Task: estimate the r2SCAN result for VWN2 (space group Pmm2, no. 25).
Answer: a 2.760 Å, lattice parameter b 2.817 Å, unit-cell parameter c 4.854 Å, density 11.56 g/cm3, mean nearest-neighbour (NN) spacing 2.119 Å and shortest V–X distance (X in the first shell) 2.115 Å

Q: What does MACE-MPA-0+D3(BJ) (machine-learned potential) give for BaSrHf2O6 (space group Fm-3m, no. 225) ((001) biaxial strain, ε = -2.4%)?
A: The strain energy is 20.89 meV per atom and the average in-plane stress (tensile positive) is -10.29 GPa.

Task: estimate the PBE+D3(BJ) result for SnPt3Se8 (space group C2/m, no. 12).
Answer: volume 21.1 Å³/atom

Experimentally, NbAs (I41md) has a volume of 17.39 Å³/atom (diffraction).
Task: estimate the WC result for NbAs (space group I41md, no. 109).
Answer: volume 17.2 Å³/atom

Task: estimate the PBEsol result for Sn3GeO8 (space group Immm).
Answer: a 6.270 Å, lattice parameter b 6.630 Å, unit-cell parameter c 6.646 Å, density 6.693 g/cm3 and mean nearest-neighbour (NN) spacing 1.969 Å

Measurements on LuTaO4 (phase not stated) find a density of 9.75 g/cm³.
Task: estimate the PBEsol result for LuTaO4 (space group P-4m2, no. 115).
Answer: a 3.533 Å, density 10.55 g/cm3 and mean nearest-neighbour (NN) spacing 2.068 Å

Task: estimate the MS2 result for CuInTe2 (space group R3m) (+1.6% biaxial strain in the (0001) plane).
Answer: density of states within about 0.2 eV of the Fermi energy 0.095 states/eV per atom

Task: estimate the PBE+rVV10L result for Pb2ZrTiO6 (space group P4/mmm, no. 123).
Answer: volume 13.4 Å³/atom